Calculated properties

We ran HSE06+D3 on PSF3 [Pmn21] (at 0.5 GPa) (remark: without LO-TO splitting) and found that its highest Γ-point phonon frequency is 961 cm^-1. When hcp Ag [P63/mmc] (+1% biaxial strain in the (11-20) plane) is calculated with r2SCAN meta-GGA (remark: without LO-TO splitting), the highest Γ-point phonon frequency is 152 cm^-1. When Pb4ZnS3Se2 [R3m] is calculated with MACE-MPA-0 (machine-learned potential) (remark: without LO-TO splitting), the highest Γ-point phonon frequency is 249 cm^-1. We ran DFT (PBEsol) on Sc4Al3GaO12 [P-1] (remark: without LO-TO splitting) and found that its highest Γ-point phonon frequency is 699 cm^-1. We ran DFT (PBEsol) on W2Ru2CuAl3 [P4mm] (remark: without LO-TO splitting) and found that its highest Γ-point phonon frequency is 339 cm^-1. When V2Al [Cmcm] (at 3 GPa) is calculated with r2SCAN meta-GGA (remark: without LO-TO splitting), the highest Γ-point phonon frequency is 403 cm^-1. When ZnIn2Se4 [P-42m] is calculated with DFT (PBEsol) (remark: without LO-TO splitting), the highest Γ-point phonon frequency is 211 cm^-1. When Ga [Cmcm] (at 9 GPa) is calculated with HSE06 hybrid DFT (remark: without LO-TO splitting), the highest Γ-point phonon frequency is 234 cm^-1. As measured, Ga (Cmce) at ambient pressure has a highest zone-centre phonon of 246 cm⁻¹ (Raman scattering). We ran r2SCAN meta-GGA on V4Ir [C2/m] (remark: without LO-TO splitting) and found that its highest Γ-point phonon frequency is 318 cm^-1. When SnSeS4 [P2/m] is calculated with r2SCAN+rVV10 (remark: without LO-TO splitting), the highest Γ-point phonon frequency is 352 cm^-1. When Zn3TiRh4 [P4/mmm] (on the lattice of Al3TiRh4) is calculated with r2SCAN meta-GGA (remark: without LO-TO splitting), the highest Γ-point phonon frequency is 273 cm^-1. We ran HISS on V7Ge [Pm-3] (remark: without LO-TO splitting) and found that its highest Γ-point phonon frequency is 344 cm^-1. We ran r2SCAN meta-GGA on Zr6NiGa2 [P-62m] (at 4 GPa) (remark: without LO-TO splitting) and found that its highest Γ-point phonon frequency is 231 cm^-1. When CsTlO2 [R-3m] is calculated with r2SCAN meta-GGA (remark: without LO-TO splitting), the highest Γ-point phonon frequency is 412 cm^-1. We ran DFT (PBEsol) on Y10PN [P2/m] (+2% biaxial strain in the (001) plane) (remark: without LO-TO splitting) and found that its highest Γ-point phonon frequency is 379 cm^-1. When ordered InAs0.25P0.75 [Pm-3m] (-1% uniaxial strain along [110]) is calculated with PET-OMat-S (machine-learned potential) (remark: without LO-TO splitting), the highest Γ-point phonon frequency is 223 cm^-1.